formula  symmetry  case  functional  remark  result  observed
Cl8HfV  P2  -  PBE+D3(BJ)  -  heat of formation -1.57 eV per atom  -
NbO4Zr  P4/mmm  -  PBEsol  -  density of states within about 0.2 eV of the Fermi energy 0.715 states/eV per atom  -
Al2CoIr  P4/mmm  +0.8% uniaxial strain along [100]  CHGNet 0.3.0 (machine-learned potential)  -  mean atomic volume 12.7 Å³/atom  -
magnesium tin nitride (MgSnN2)  P3m1  -  PET-MAD-S 1.6 (machine-learned potential)  without LO-TO splitting  maximum zone-center phonon frequency (no LO-TO splitting) 685 cm⁻¹  -
Cd2Ga2O5  P-3m1  at 6 GPa  rev-vdW-DF2  -  mean atomic volume 11.2 Å³/atom  -
AlCo6Ta  P-6m2  -  PBEsol  -  calculated VBM–CBM gap 0.00 eV  -
WMo3Te8  Imm2  +1.5% uniaxial strain along [001]  PBE  -  calculated minimum direct band gap 0.840 eV  -
WMoS2Se2  Pm  +1% biaxial strain in the (001) plane  HSE06@PBE  -  calculated minimum direct band gap 1.506 eV  WMoS2Se2 (alloy, P63/mmc): optical gap 1.74 eV (nanostructure, UV-Vis absorbance)
Al5GaIn2N8  P3m1  -0.8% biaxial strain in the (0001) plane  PBE+D3  -  calculated minimum direct band gap 0.980 eV  -
Mo3N4Nb  P-6m2  -  r2SCAN  -  lattice parameter along the a axis 2.875 Å; lattice constant c 11.43 Å; ρ 8.861 g/cm³; mean NN distance 2.172 Å; shortest N nearest-neighbour distance 2.140 Å; largest N–ligand distance in the first coordination shell 2.238 Å  -
cubic double perovskite barium bismuthate  -  -  r2SCAN  -  density of states within about 0.2 eV of the Fermi energy 0.098 states/eV per atom  -
BiGeS4Sb  -  two-dimensional (2D) nanosheet  PBE  doubtful: the gap is so narrow that the bands may be crossed or inverted  calculated minimum direct band gap 0.479 eV  -
ordered Sn0.25Ge0.75O2  Pmmm  +3% biaxial strain in the (001) plane, other dimensions held  PBE  -  mean NN distance 1.974 Å; shortest Ge nearest-neighbour distance 1.942 Å; largest Ge–ligand distance in the first coordination shell 2.064 Å  -
BiK2Pb3  R-3m  -  PBEsol  -  mean atomic volume 34.4 Å³/atom  -
Sr3NbRu2O9  Cmmm  +1% biaxial strain in the (001) plane  revPBE  -  density of states within about 0.4 eV of the Fermi energy 0.365 states/eV per atom; spin polarization around the Fermi energy -34.46 %; maximum local spin moment 0.966 μB  -
Cr3O7Sn  P2_1/m  -  PBE+U  -  magnetic moment per atom 0.68 Bohr magnetons per atom  -
S2Se2TiZr  P3m1  -  PBE+D3(BJ)  -  mean atomic volume 21.1 Å³/atom  -
BInP2  R3m  at 6 GPa  PBEsol  -  lattice parameter along the a axis 3.499 Å; lattice constant c 18.79 Å; ρ 4.690 g/cm³; mean NN distance 2.084 Å; shortest B nearest-neighbour distance 1.914 Å; largest B–ligand distance in the first coordination shell 2.098 Å  -
Ga3InS2Se2  P3m1  -1% uniaxial strain along [11-20]  PBE+D3(BJ)  -  me* 0.14 m_0  -
Eu2O5V2  Ima2  -  PBE+U  -  magnetic moment per atom 1.11 Bohr magnetons per atom  -
ordered InSe0.75S0.25  P3m1  +2% biaxial strain in the (0001) plane  PBE+D3  doubtful: the gap is so narrow that the bands may be crossed or inverted  calculated minimum direct band gap 0.128 eV  -
Li2MnO3  C2/m  -  PBEsol  not the ground state  mean atomic volume 11.5 Å³/atom  Li2MnO3 (C2/c): volume 8.30 Å³/atom (diffraction)
beta-Bi2Pd  -  -1.2% uniaxial strain along [110]  PBE+D3(BJ)  -  mean atomic volume 24.0 Å³/atom  unstrained Bi2Pd (I4/mmm): volume 24.46 Å³/atom (diffraction)
AlNaSSe  R3m  -  LDA  -  mean atomic volume 24.4 Å³/atom  -